First-principles data

VNbMo2O10 [P4mm] by DFT (PBE) (remark: doubtful) => N(E) within ~0.4 eV of EF 0.251 states/eV per atom, near-EF spin polarization -8.55 %
NbSnS4 [P2/m] by r²SCAN+D3(BJ) => ΔHf -0.9 eV atom⁻¹
InCl [Cmcm], (001) face, 6.7 Å film by r2SCAN meta-GGA => electron affinity χ 3.1 eV
zinc-blende SiGe [F-43m] by DFT-LDA => calculated band-gap energy 0.5 eV; vs observed: Si0.5Ge0.5 (alloy, amorphous): optical gap 1.43 eV (film, hydrogenated a-Si,Ge:H, about 50 at.% Ge, magnetron sputtered, Tauc plot)
AlNb2 [P63/mmc], neutral Al vacancy, 36-atom cell by DFT (PBEsol) => average nearest-neighbor outward relaxation at the defect site -0.213 angstrom, largest displacement of a host atom 0.746 angstrom
HfZr2N3 [I4/mmm], (110) surface, 6.8 Å film by r2SCAN meta-GGA => N(E) within ~0.2 eV of EF 0.326 states/eV per atom
Ge-III, (001) face, 5.3 Å film, hydrogen-capped by DFT (PBEsol) => electron affinity χ 3.4 eV
Ga2AlN3 [Cm], neutral v_Ga (site 1 of 4), 24-atom cell by PBE+D3(BJ) => calculated largest eigenvalue gap in the neighborhood of the Fermi level 1.523 eV, calculated ε(lowest unoccupied) − ε(highest occupied) 0.000 eV; vs observed: Ga2AlN3 (alloy, P63mc): band gap 4.09 eV (film, photoluminescence peak)
SnGe13Si2 [P3m1], neutral v_Ge (site 8 of 13), 64-atom cell by DFT (PBE) => average nearest-neighbor outward relaxation at the defect site -0.447 angstrom, largest displacement of a host atom 0.507 angstrom
Ge2Si3 [C2/m], (001) surface, 10.6 Å film, hydrogen-capped by AM05 => IP 4.7 eV
Bi3Se4 [R-3m], sheet, 1 layer by PET-MAD-S 1.6 (machine-learned potential) (remark: doubtful: it includes the strain energy of another functional's geometry) => ΔHf -0.3 eV atom⁻¹
HgGa2Te4 [I-42m] by DFT (PBEsol) => elastic modulus C44 17.58 GPa, Hill-averaged Poisson ratio 0.288, longitudinal sound speed in the polycrystalline material 2.906 km s⁻¹, S-wave velocity of the polycrystalline material 1.585 km s⁻¹, Debye temperature derived from elastic moduli 167.5 K
IrSi [P213], neutral Si vacancy, 32-atom cell, Ir-rich by PET-OMAD-S+D3(BJ) (machine-learned potential) => ΔEf 0.6 eV
Ta4NbC5 [R-3m], W_Ta (site 1 of 2), 25% W by r²SCAN+rVV10 => N(E) within ~0.4 eV of EF 0.339 states/eV per atom
LaAlO3 [I4/mcm], (100) face, 10.8 Å film by DFT (PBE) => IP 6.1 eV
omega-Ti, neutral O_i, 36-atom cell, from the pure elements by DFT (PBEsol) => ΔEf -5.9 eV
Pt2PdNiSi4 [Pm], Au substituting for Pt (next to 2 Pd, 2 Pt and 6 Si), 12.5% Au by DFT (PBEsol) => N(E) within ~0.4 eV of EF 0.288 states/eV per atom
Ga4AlP4As [Cm], neutral v_Ga (site 3 of 4), 30-atom cell, from the pure elements by PBEsol+D3(BJ) (remark: doubtful: it includes the strain energy of another functional's geometry) => ΔEf 4.7 eV
CdZnS2 [R3m], (11-20) surface, 5.9 Å film by DFT (PBEsol) => IP 5.9 eV
B27 FeB, (001) face, 4.0 Å film by PET-OMat-S (machine-learned potential) => surface formation energy 2.8 J/m²
CaAg [Cmcm], (001) surface, 9.1 Å film by r2SCAN meta-GGA => average nearest-neighbour interatomic distance 2.960 angstrom, vertical distance between the film's topmost and bottommost nuclei 6.821 angstrom, minimum nearest-neighbour distance 2.804 angstrom
CdZnTe2 [P-4m2], neutral Te_Cd, 32-atom cell by PBEsol0 (remark: doubtful: the step to a band edge, which was taken from another method's bands, may not hold here) => calculated largest eigenvalue gap in the neighborhood of the Fermi level 2.228 eV, calculated ε(lowest unoccupied) − ε(highest occupied) 2.228 eV
stishovite (SiO2), (100) face, 10.5 Å film by DFT (PBEsol) => electron affinity χ 4.0 eV; vs observed: SiO2 (amorphous): electron affinity 0.9 eV (300 K, approximate)
RuWO5 [Amm2], N_O (next to 2 W), 20% N by DFT (PBEsol) => N(E) within ~0.4 eV of EF 0.419 states/eV per atom